## Hf14ZrVO32 (P1)
DFT-r2SCAN results
calculated bandgap: 1.0 eV

## Na5YO4 (Immm)
DFT-HSE06 results
calculated bandgap: 3.6 eV

## MgHgS2 (I-42d)
DD-RSH-CAM with spin-orbit coupling results
calculated bandgap: 2.9 eV

## zinc-blende GaAs (F-43m)
DFT-HSE06 results
calculated bandgap: 1.3 eV
observed: band gap = 1.4 eV (300 K)

## Fe2VAl (Fm-3m)
r2SCAN+rVV10 results
calculated bandgap: 0.2 eV

## NaSbTe2 (R-3m)
an optimally tuned hybrid with spin-orbit coupling results
calculated bandgap: 0.9 eV
observed: NaSbTe2 (alloy, Fm-3m): band gap = 0.47 eV

## CaMn16Cr7O32 (P1)
DFT-HSE06 results
calculated bandgap: 2.3 eV

## NaGe2N3 (Cmc2_1), start: r²SCAN
GW (G₀W₀@r2SCAN) results
calculated bandgap: 4.5 eV

## HgZn3S4 (Pmn21)
DD-r2SCANH with spin-orbit coupling results
calculated bandgap: 2.8 eV

## ScGa3Al8P12 (P1)
B3LYP results
calculated bandgap: 3.0 eV

## Ga2TeS (P-6m2)
DFT-HSE06 results
calculated bandgap: 0.7 eV

## Ag8PdIn7Te8Se8 (C2)
DFT-HSE06 results
calculated bandgap: 0.3 eV

## CsCd(NO2)3 (R3), start: r²SCAN
GW (G₀W₀@r2SCAN) results
calculated bandgap: 5.7 eV

## tungsten disulfide (P6_3/mmc)
HSE06+D3 results
calculated bandgap: 1.3 eV
observed: band gap = 1.38 eV

## CaPdAs (Pnma)
DFT-HSE06 results
calculated bandgap: 0.0 eV

## Au2InAlO4 (P-3m1)
DFT-r2SCAN results
calculated bandgap: 0.3 eV

## TlAsO2 (Pbcm)
r2SCAN+rVV10 results
calculated bandgap: 2.6 eV

## Cd8Si8Sb15N (C2)
HSEsol results
calculated bandgap: 0.5 eV

## HgCdTeSe (R3m)
r2SCANh results
calculated bandgap: 0.5 eV

## Ca4YO(BO3)3 (Cm)
DFT-HSE06 results
calculated bandgap: 6.2 eV

## Cu6InGe (Pmm2)
DFT-r2SCAN results
calculated bandgap: 0.0 eV

## CuAl7Ru8O32 (P-1)
DFT-HSE06 results
calculated bandgap: 1.2 eV

## Sb(BF4)F4 (Cmcm)
DFT-HSE06 results
calculated bandgap: 7.0 eV

## MgZn4Te5 (P3m1)
HSE06 with spin-orbit coupling results
calculated bandgap: 2.0 eV

## cubic inverse perovskite Ca3GeO
HSE06 with spin-orbit coupling results
calculated bandgap: 0.4 eV
observed: Ca3GeO (Imma): optical gap = 0.8 eV (from a Tauc plot for a direct gap, at room temperature, by diffuse reflectance, on a pressed powder)

## CaGeN2 (I-42d)
DFT-HSE06 results
calculated bandgap: 4.1 eV

## palladium metaarsenate (P-31m)
DFT-PBEsol results
calculated bandgap: 0.8 eV

## NaSi2N3 (Cmc2_1)
DFT-HSE06 results
calculated bandgap: 5.8 eV

## La2Au5Ge3 (Ibam)
DFT-r2SCAN results
calculated bandgap: 0.0 eV

## NaGdCoWO6 (P2_1)
DFT-HSE06 results
calculated bandgap: 3.6 eV

## α-zinc phosphate
DFT-HSE06 results
calculated bandgap: 5.5 eV

## Ba15SrSn8O32 (Cm)
r2SCANh results
calculated bandgap: 4.4 eV